ordered Mg₀.₅Zn₀.₅Se [R3m], at 3 GPa by HSE06@PBE => computed smallest valence-to-conduction band gap at the same k-point 2.849 eV
Sr₂TiSnO₆ [C2/m] by DFT (LDA) => mean atomic volume 12.3 A^3/atom
NaFeSn2O6 [C2/c], spins ferromagnetic by DFT-r2SCAN => largest single-site spin moment (m_max) 4.122 μB
K₂Mn₃HfF₁₂ [R3̄m] by PBE+U => largest single-site spin moment (m_max) 4.670 μB
CSiO₄ [F4̄3m] by DFT-PBE (remark: without LO-TO splitting) => highest Γ-point phonon frequency 1274 cm-1
cubic GaP by DFT-PBE => mean atomic volume 21.3 A^3/atom; vs measured: volume 20.24 Å³/atom (diffraction)
MoWO₅ [Amm2] by PET-OMat-S (machine-learned potential) => wavenumber of the lowest-lying optical phonon at the Brillouin zone centre (negative if imaginary) 79.67 cm-1
ordered Ta₀.₅Nb₀.₅As [R3̄m] by DFT-PBEsol => E_f -0.16 eV/atom